Computed values

## rock-salt ScP
r2SCAN+rVV10 results
V/N: 19 Å^3/atom
experiment: volume 18.74 Å³/atom (diffraction)

## In2PdLaSi (space group Imm2, no. 44)
r2SCAN+SOC results
V/N: 22 Å^3/atom

## ordered Mg0.5Zn0.5Se (space group P-4m2, no. 115), (001)-plane biaxial strain: +1.5%
PET-OMat-S (machine-learned potential) results
V/N: 26 Å^3/atom

## TiZn6O8 (space group Fm-3m, no. 225), ε_[111] = -0.75%, uniaxial
DFT (PBEsol) results
V/N: 10 Å^3/atom